PtO2 in P63mc, -2% biaxial strain in the (0001) plane | r2SCAN+D3(BJ) | volume per atom 12 Å^3/atom
Ga₂AlPAs₂ in P3m1 | PBEsol | theoretical smallest direct gap 1.014 eV
In₅AlP₂As₄ in R3 | SCAN+rVV10 | volume per atom 26 Å^3/atom
Hf₃SiO₈ in Immm | HSE06 | theoretical bandgap energy 4.3 eV
ordered K₀.₂₅Na₀.₂₅Li₀.₅BeP in C2/m | PBEsol | average distance from P to its 3 nearest neighbors 2.116 angstrom
zinc-blende InP, +1.6% axial strain in the [110] direction | r2SCAN+D3(BJ)-ATM | volume per atom 26 Å^3/atom; vs experiment: unstrained InP (F-43m): volume 25.03 Å³/atom (diffraction)
1T-TiS₂, +2% axial strain in the [112̄0] direction | AM05 | mean density of states in a window of roughly ±0.2 eV centred on EF 0.156 states/eV per atom | ⟨vF⟩ 2.551 10⁵ m/s
InAlSe₃ in Cc | PET-MAD-S 1.6 (machine-learned potential) (remark: without LO-TO splitting) | top zone-centre optical mode 404 cm^-1
LiMgHgSb in F4̄3m | PET-OMat-S (machine-learned potential) (remark: without LO-TO splitting) | top zone-centre optical mode 202 cm^-1
CaGaAlS₄ in Cmcm | PET-OMat-S (machine-learned potential) | formation energy per atom -1.2 eV/atom
CsLiZnSe2 in I-4m2 | WC | volume per atom 25 Å^3/atom
Ga2PSb in P3m1, -1% uniaxial strain along [1-100] | PBEsol | volume per atom 24 Å^3/atom